{"formula": "Ti3MoSi3Ge", "sg": "Pmm2", "case": "+2.4% biaxial strain in the (100) plane", "xc": "r2SCAN", "remark": "doubtful", "elastic strain energy [meV per atom]": 10.63}
{"formula": "tetragonal B2AsN", "sg": "P-4m2", "xc": "PBEsol", "formation energy from the elements [eV per atom]": 0.01}
{"formula": "pyrite-type tin dioxide", "case": "pressurized to 6 GPa", "xc": "rigid-ion Morse (force field)", "V/N [Å^3/atom]": 10.8, "observed": "SnO2 (P42/mnm) at ambient pressure: volume = 11.92 Å³/atom (diffraction)"}
{"formula": "antiperovskite Mn3ZnC", "sg": "Pm-3m", "case": "spins ferromagnetic", "xc": "TPSS", "net spin moment [Bohr magnetons per atom]": 1.41, "observed": "Mn3ZnC (perovskite, Pm-3m): saturation moment per atom = 0.948 μB (printed per Mn atom)"}
{"formula": "tetragonal ordered Mg0.4Zn0.6O", "sg": "I-4m2", "case": "[001] axis strained uniaxially by -0.75%", "xc": "PBEsol", "remark": "doubtful: the differences between the cells may be largely numerical noise or rounding", "me* [m₀]": 0.24}
{"formula": "monoclinic lutetium tantalate", "sg": "P21", "xc": "PBE", "average Lu-site bond length (7 nearest neighbors) [Å]": 2.256}
{"formula": "cubic Fe-Ga compound FeGa4", "sg": "Im-3m", "xc": "LDA", "remark": "doubtful", "formation energy from the elements [eV per atom]": -0.14}
{"formula": "trigonal HfTiSn2O8 (hafnium titanium tin oxide)", "sg": "P3m1", "case": "[0001] axis strained uniaxially by +1.5%", "xc": "PBE", "remark": "doubtful", "me* [m₀]": 2.40}
{"formula": "antiperovskite Sc3AlC", "sg": "Pm-3m", "xc": "PET-OMat-S (machine-learned potential)", "incompressibility [GPa]": 98}
{"formula": "hexagonal Y-Ga compound YGa2", "sg": "P6/mmm", "xc": "WC", "D(E) averaged from about 0.2 eV below to about 0.2 eV above EF [states/eV per atom]": 0.415, "average Fermi velocity [10⁵ m/s]": 6.357}
{"formula": "A15 Nb3Os", "sg": "Pm-3n", "xc": "PBEsol+SOC", "D(E) averaged from about 0.2 eV below to about 0.2 eV above EF [states/eV per atom]": 0.669}
{"formula": "hexagonal Co6HfSiGe5", "sg": "P6mm", "xc": "PET-OMat-S (machine-learned potential)", "isotropic shear modulus μ (Hill approximation) [GPa]": 97.52, "Young's modulus (Voigt–Reuss–Hill average) [GPa]": 247.1, "C11 [GPa]": 299.3, "C12 [GPa]": 98.21, "C13 [GPa]": 96.23, "C33 [GPa]": 431.1}
{"formula": "Cd6Se3TeS2", "sg": "P2", "xc": "PET-OMat-S (machine-learned potential)", "remark": "without LO-TO splitting", "highest Γ-point phonon frequency [cm-1]": 252}
{"formula": "monoclinic tungsten dioxide", "sg": "P21/c", "xc": "rVV10", "D(E) averaged from about 0.4 eV below to about 0.4 eV above EF [states/eV per atom]": 0.201}
{"formula": "trigonal ordered CdS0.75Se0.25", "sg": "P3m1", "case": "biaxial ε∥ = -1%, (0001) plane", "xc": "GLLB-SC", "hole effective mass (harmonic mean over directions) [m₀]": 0.423}
{"formula": "CaGaGeH", "sg": "P3m1", "case": "+1% biaxial strain in the (0001) plane", "xc": "r2SCAN", "theoretical lowest direct bandgap [eV]": 1.108}
{"formula": "PtNi", "sg": "R-3m", "xc": "PBEsol", "mass per unit volume [g/cc]": 16.21, "avg. NN distance rNN [Å]": 2.603, "lattice parameter along the a axis [Å]": 2.677, "unit-cell parameter c [Å]": 12.56, "average Pt-site bond length (12 nearest neighbors) [Å]": 2.640}
{"formula": "antifluorite potassium hexachloroplatinate", "xc": "PBE", "V/N [Å^3/atom]": 27.9, "observed": "volume = 25.28 Å³/atom (120 K, diffraction)"}
{"formula": "trigonal MgCdZn2O4 (magnesium cadmium zinc oxide)", "sg": "P3m1", "xc": "PBE", "V/N [Å^3/atom]": 13.4}
{"formula": "trigonal BAlN2", "sg": "P3m1", "xc": "LDA", "theoretical lowest direct bandgap [eV]": 5.570}
{"formula": "tetragonal ScPb2AsO6", "sg": "P4/mmm", "xc": "MACE-MPA-0 (machine-learned potential)", "lowest zone-centre optic mode frequency (negative when imaginary) [cm-1]": -238.1}
{"formula": "rhombohedral antimony trisulfide", "sg": "R-3m", "xc": "HSE06@PBE", "theoretical lowest direct bandgap [eV]": 0.558, "observed": "Sb2S3 (Pnma): smallest direct gap = 1.72 eV (single crystal, optical absorption)"}
{"formula": "tetragonal Cs3CuF5 (cesium copper fluoride)", "sg": "P4/mbm", "xc": "r2SCAN", "mass per unit volume [g/cc]": 4.592, "avg. NN distance rNN [Å]": 2.368, "lattice parameter along the a axis [Å]": 7.803, "unit-cell parameter c [Å]": 6.619, "average Cu-site bond length (4 nearest neighbors) [Å]": 1.876}
{"formula": "monoclinic ordered Ga0.5Al0.5As", "sg": "C2", "xc": "PBE", "mass per unit volume [g/cc]": 4.328, "avg. NN distance rNN [Å]": 2.483, "lattice parameter along the a axis [Å]": 5.742, "b [Å]": 17.22, "unit-cell parameter c [Å]": 5.742, "cell angle beta (conventional cell) [°]": 90.00}
{"formula": "NbW2MoSe8", "sg": "Pmm2", "case": "-3.6% uniaxial strain along [001]", "xc": "MS2", "remark": "doubtful: the average over energy may be far from the value at the Fermi level itself, and can even change the other way", "D(E) averaged from about 0.4 eV below to about 0.4 eV above EF [states/eV per atom]": 0.275}
{"formula": "cubic Ag3CdNiSe4 (silver cadmium nickel selenide)", "sg": "P-43m", "case": "spin-unpolarized", "xc": "LAK", "D(E) averaged from about 0.4 eV below to about 0.4 eV above EF [states/eV per atom]": 0.754}
{"formula": "rhombohedral LuAP", "sg": "R3m", "xc": "PBE", "theoretical energy gap [eV]": 3.58}
{"formula": "orthorhombic Cs3Cl2Br", "sg": "Immm", "case": "under uniaxial strain of -3.6% in the [100] direction, other dimensions fixed", "xc": "HSE06", "theoretical energy gap [eV]": 5.90}
{"formula": "tetragonal TiNbC2 (titanium niobium carbide)", "sg": "P4/mmm", "xc": "r2SCAN", "Debye temperature ΘD from the average sound velocity [K]": 869.4}
{"formula": "triclinic SnGeSb2Te5", "sg": "P1", "xc": "SevenNet-l3i5 (machine-learned potential)", "V/N [Å^3/atom]": 33.8}
{"formula": "rhombohedral InGaNSb", "sg": "R3m", "xc": "PBEsol", "remark": "doubtful", "average Fermi velocity [10⁵ m/s]": 4.463}
{"formula": "trigonal MoReS3Se", "sg": "P3m1", "case": "biaxial ε∥ = -1.5%, (0001) plane", "xc": "PBE+D3(BJ)", "V/N [Å^3/atom]": 17.2}